formula, symmetry, system, functional, V/N [Å³/atom], observed
CsRbFCl, P4/mmm, -, PET-MAD-S 1.6 (machine-learned potential), 34, -
cubic LaFeO3, Pm-3m, at 2 GPa, CHGNet 0.3.0 (machine-learned potential), 12, LaFeO3 (Pnma) at ambient pressure: volume = 12.11 Å³/atom (diffraction)
spinel MgGa2O4, -, "(001) biaxial strain, ε = -1%", GFN1-xTB (tight binding), 11, -
HfTa3C4, C2/m, -2% biaxial strain in the (100) plane, r2SCAN, 11, -